DFT results

## orthorhombic cesium iron fluoride (CsFeF3) (Cmmm)
HSE06 hybrid DFT results
band gap narrowing due to parallel spin alignment (HSE06): 0.70 eV
E_g (HSE06, FM): 3.48 eV

## orthorhombic Mg-Pd-Hg-Bi compound MgPdHg2Bi2 (F222)
DFT (PBE) results
formation enthalpy: -0.15 eV/atom

## AlSi2P5 (Pmmn)
HSE06 hybrid DFT results
calculated direct band gap: 0.63 eV

## SmAgTe2 (P-3m1)
HSEsol results
remark: 4f moments left out
net magnetic moment μ: 0.00 Bohr magnetons per atom

## orthorhombic zinc vanadium nitride (Zn2VN3) (Cmc21)
HSE06 hybrid DFT results
calculated E_g: 2.35 eV
measured: Zn2VN3 (alloy, P63mc): band gap = 2.15 eV (film, optical transmittance edge)

## trigonal silver zirconium selenide (AgZrSe2) (P-3m1)
r2SCAN+rVV10 results
net magnetic moment μ: 0.00 Bohr magnetons per atom

## tetragonal thallium barium tantalum oxide (TlBa2TaO6) (I4/m)
r2SCAN+rVV10 results
formation enthalpy: -2.75 eV/atom

## tetragonal CdTl2GeTe4 (I-42m)
r2SCAN meta-GGA results
rigidity modulus: 11 GPa
elastic modulus: 29 GPa

## tetragonal cesium silver chloride (Cs7Ag2Cl10) (I-4m2)
r2SCAN+rVV10 results
density: 4.12 g cm⁻³
ΔE vs. competing phases: 81 meV/atom
cohesive energy: 3.15 eV/atom
density of states at the Fermi level: 0.25 per eV per atom

## monoclinic cesium thallium strontium bromide (Cs2TlSrBr5) (P21/m)
r2SCAN meta-GGA results
net magnetic moment μ: 0.00 Bohr magnetons per atom

## monoclinic KB2H7 (Cm), spin-restricted
DFT (PBE) results
density: 0.98 g cm⁻³
cohesive energy: 3.16 eV/atom

## orthorhombic copper manganese oxide (Cu2MnO4) (Imma), compare: mixture
DFT (PBEsol) results
GGA-PBEsol atomic volume: 9.85 Å³/atom
E_f (PBEsol): -1.064 eV/atom
largest atomic magnetic moment calculated with the PBEsol functional: 2.28 Bohr magnetons

## monoclinic scandium tantalum carbide (Sc2Ta3C5) (C2/m)
DFT (PBE) results
rigidity modulus: 196.6 GPa
elastic modulus: 470 GPa

## cubic Mn3NaGe4O12 (Im-3)
r2SCAN meta-GGA results
remark: the magnetic order is undecided
net magnetic moment μ: 0.23 Bohr magnetons per atom

## monoclinic BiP8Cl3 (Cm)
r2SCAN+rVV10 results
density: 2.97 g cm⁻³
ΔE vs. competing phases: 94 meV/atom
cohesive energy: 3.22 eV/atom

## rhombohedral palladium(II) hexafluoropalladate(IV) (R-3)
r2SCAN meta-GGA results
calculated direct band gap: 1.31 eV

## monoclinic IrO2F3 (C2/m)
r2SCAN+D4 results
cell volume per atom: 13.9 Å³/atom

## orthorhombic lithium iron nitride (Li5Fe2N4) (I222)
r2SCAN meta-GGA results
cell volume per atom: 9.6 Å³/atom

## rhombohedral Ga2BaAs2O7 (R32)
HSE06 hybrid DFT results
calculated direct band gap: 5.55 eV

## Al3Fe2Y3O12 garnet
r2SCAN+U results
cell volume per atom: 11.3 Å³/atom

## trigonal gallium zirconium bromide (Ga2ZrBr6) (P-3)
r2SCAN+rVV10 results
cell volume per atom: 31.1 Å³/atom

## monoclinic PbO4H4 (P21), spin-restricted
r2SCAN+rVV10 results
density: 5.59 g cm⁻³
cohesive energy: 3.66 eV/atom

## orthorhombic La-Pt-In compound LaPtIn (Pnma)
r2SCAN meta-GGA results
cell volume per atom: 23.9 Å³/atom

## cubic Sr-Mg-Sn compound SrMgSn (F-43m)
r2SCAN meta-GGA results
cell volume per atom: 33.7 Å³/atom
measured: SrMgSn (Pnma): volume = 29.35 Å³/atom (diffraction)